Cd2Hg2Cl3I5 (Pmm2), +3% biaxial strain in the (001) plane by PBE+D3(BJ) → cell volume per atom 35.2 Å³/atom
3R-MoS2 (R3m), +1.5% biaxial strain in the (0001) plane by MACE-MPA-0+D3(BJ) (machine-learned potential) → cell volume per atom 17.9 Å³/atom; vs experiment: unstrained MoS2 (R3m): volume 17.68 Å³/atom (diffraction)
Ru2Ni (Fm-3m) by revPBE → cell volume per atom 14.9 Å³/atom
SnMoS4 (tin molybdenum sulfide) (P-3m1) by rev-vdW-DF2 → cell volume per atom 20.2 Å³/atom
Pb5Ge11 (lead germanide) (P3m1), +1% biaxial strain in the (0001) plane by DFT (PBEsol) → cell volume per atom 28.4 Å³/atom
Mg2Cd3ZnTe6 (C222) by PET-OMAD-S (machine-learned potential) → cell volume per atom 32.8 Å³/atom
CaSe2 (I4/mmm), +1% uniaxial strain along [001] by PET-MAD-S 1.6+D3(BJ) (machine-learned potential) → cell volume per atom 26.3 Å³/atom
Hf2ZrC2N (P3m1), +1.2% biaxial strain in the (0001) plane by PET-OMat-S (machine-learned potential) → cell volume per atom 12.6 Å³/atom
ordered Si0.5Ge0.5 (P3m1), +3% biaxial strain in the (11-20) plane by Tersoff (force field) → cell volume per atom 22.2 Å³/atom
ordered Cd0.5Hg0.5Te (R3m), -1.5% uniaxial strain along [1-100] by Stillinger-Weber (force field) → cell volume per atom 33.7 Å³/atom
AlSb (aluminum antimonide) by PET-OMat-S (machine-learned potential) → cell volume per atom 30.2 Å³/atom; vs experiment: volume 28.86 Å³/atom (diffraction)
HfWTi3C5 (hafnium tungsten titanium carbide) (R3m), +3% uniaxial strain along [0001] by PET-OMAD-S (machine-learned potential) → cell volume per atom 10.5 Å³/atom
Ba2ZrTiO6 (P4/mmm), +0.5% biaxial strain in the (100) plane by rigid-ion Morse (force field) → cell volume per atom 13.9 Å³/atom
Ga4Al3As6Sb (I-4m2) by GFN1-xTB (tight binding) → cell volume per atom 23.6 Å³/atom
MnVC2 (manganese vanadium carbide) (Amm2) by PET-OMat-S (machine-learned potential) → cell volume per atom 8.1 Å³/atom
Fe-Cu-Zn-Al compound FeCuZnAl (P4mm), at 8 GPa by DFT (PBE) → cell volume per atom 12.2 Å³/atom
Heusler MnRu2Si (Fm-3m) by DFT (PBE) → cell volume per atom 12.9 Å³/atom
Ni, at 6 GPa by DFT (PBE) → cell volume per atom 10.6 Å³/atom; vs experiment: Ni (Fm-3m) at ambient pressure: volume 10.94 Å³/atom (diffraction)
CsRbMg2Cl6 (cesium rubidium magnesium chloride) (P-6m2), -3% biaxial strain in the (0001) plane by MACE-MPA-0 (machine-learned potential) → cell volume per atom 27.7 Å³/atom
CsGaO2 (cesium gallium oxide) (Fd-3m) by DFT (PBEsol) → cell volume per atom 18.5 Å³/atom
GdRuGeSi (Immm) by PBE+U → cell volume per atom 18.9 Å³/atom
BiTiO3 (R-3c) by DFT (PBEsol) → cell volume per atom 11.9 Å³/atom
W2MoSi6 (tungsten molybdenum silicide) (C222) by PET-OMAD-S (machine-learned potential) → cell volume per atom 13.3 Å³/atom
HfZrAs2P2 (Pm) by PET-MAD-S 1.6 (machine-learned potential) → cell volume per atom 17.9 Å³/atom
Ag9Pd5 (P3m1) by DFT (PBEsol) → cell volume per atom 15.8 Å³/atom
MgSnSSe (P-6m2), at 1.5 GPa by rev-vdW-DF2 → cell volume per atom 29.1 Å³/atom
BiTe3 (bismuth telluride) (R3m) by GFN1-xTB (tight binding) → cell volume per atom 27.8 Å³/atom
1T-PtSe2, -1% uniaxial strain along [0001] by PBE+D3(BJ) → cell volume per atom 19.7 Å³/atom; vs experiment: unstrained PtSe2 (P-3m1): volume 20.18 Å³/atom (diffraction)
BN (Fmm2), -3% uniaxial strain along [001] by rev-vdW-DF2 → cell volume per atom 8.7 Å³/atom; vs experiment: unstrained BN (F-43m): volume 5.91 Å³/atom (diffraction)
CrVO3 (R3c) by SevenNet-l3i5 (machine-learned potential) → cell volume per atom 10.5 Å³/atom
Ag-In compound AgIn (C2/m), -1.5% biaxial strain in the (001) plane by r2SCAN+SOC → cell volume per atom 20.7 Å³/atom
CuAlCr4S8 (F-43m) by DFT (PBE) → cell volume per atom 17.7 Å³/atom